Ag₂HfP₂ in P-3m1 was studied in DFT-PBEsol, where its c33 equals 155.3 GPa, its c44 equals 69.65 GPa, its polycrystalline Poisson's ratio ν (Hill average) equals 0.312, its polycrystalline longitudinal sound velocity equals 4.712 km s⁻¹, its transverse wave speed cT in a polycrystalline solid equals 2.463 km s⁻¹ and its Debye temperature from elastic wave velocities equals 315.1 K.
ScZrIn in I4mm was studied in DFT-PBEsol, where its incompressibility equals 86 GPa.
Na3VO4 in P-43m was studied in DFT-PBEsol (remark: without LO-TO splitting), where its highest Γ-point phonon frequency equals 815 cm⁻¹.
Within SCAN+rVV10, Ga₄PAs₂Sb in P-42m is found to have an effective mass of electrons of 0.04 m_e.
TiAgF₆ in P-1 was studied in DFT-r2SCAN, where its largest on-site spin moment equals 0.647 Bohr magnetons.
Within B1WC, BaAl2O4 in P6322 is found to have a mean atomic volume of 14.6 A^3/atom. When BaAl2O4 (P6322) is measured, the volume is 14.88 Å³/atom (diffraction).
Li₂InAlSe₄ in I-4 was studied in DFT-PBEsol, where its min. optical phonon freq. at Γ (imag. as negative) equals 63.88 cm⁻¹, its ε∞ (isotropic average) equals 5.607, its directionally averaged long-wavelength refractive index equals 2.368 and its extraordinary minus ordinary refractive index equals 0.072.
Within SevenNet-l3i5 (machine-learned potential), Y₂Mn₄SnSi₃ in Amm2 is found to have an isotropic shear modulus μ (Hill approximation) of 51.22 GPa, a Hill Young's modulus EH of 132.7 GPa, a Γ-point frequency of the computational cell's topmost phonon branch of 354.9 cm⁻¹, a ΔE_mix vs. I4/mmm YMn₂Si₂ and I4/mmm YMn₂Sn₂ of 21.97 meV/atom, a polycrystalline Poisson's ratio ν (Hill average) of 0.295 and a polycrystalline longitudinal sound velocity of 5.448 km s⁻¹.
ordered Cd₀.₆Hg₀.₄Se in I-4m2 ([100] axis strained uniaxially by -1%) was studied in DFT-r2SCAN, where its min. optical phonon freq. at Γ (imag. as negative) equals 16.18 cm⁻¹.
Within MS-B86bl, ThOsH6 in R-3m (+2% biaxial strain in the (10-10) plane) is found to have an E_strain of 3.942 meV/atom and a mean in-plane stress (negative in compression) of 3.858 GPa.
Ag₃Al in Cmmm (lattice parameters set to Zn₃Al values) was studied in optPBE-vdW, where its min. optical phonon freq. at Γ (imag. as negative) equals 41.83 cm⁻¹.
RbNa2P in Pmmn was studied in PET-OMAD-S (machine-learned potential) (remark: without LO-TO splitting), where its highest Γ-point phonon frequency equals 225 cm⁻¹.